Benchmark for rhodonite (CaMn4Si5O15)

### Volume
| source | value | notes |
|---|---|---|
| r2SCAN+U | 11.8 Å³/atom | calculated |
| lab | 11.68 Å³/atom | diffraction |

### Density
| source | value | notes |
|---|---|---|
| r2SCAN+U | 3.6 g/cm³ | calculated |
| lab | 3.727 g/cm³ | rhodonite, X-ray density |